Simulation summary

DFT-r2SCAN run on triclinic GdLuY₂RuBr₅ (space group P1) finished: density = 5.59 g/cm³, energy above competing phases = 36 meV/atom, cohesive energy = 4.52 eV/atom, states at Fermi level = 0.21 per eV per atom
DFT-r2SCAN run on cubic SiO₂ (space group Pn3̄m) finished: volume = 9.0 Å³/atom; vs experiment: SiO2 (P3221): volume = 12.56 Å³/atom (diffraction)
r2SCAN+U run on monoclinic V₃O₇ (space group C2/c) finished: gain of a spin spiral over the lowest collinear order = 0.0 meV per magnetic atom, angle from collinear of the spiral's nearest spins that turn = 0.00 °, twist of the spin spiral = 0 ° per nm
DFT-r2SCAN run on Nb12Mn3Ru (space group Pm-3m) finished: net magnetic moment = 0.07 μB/atom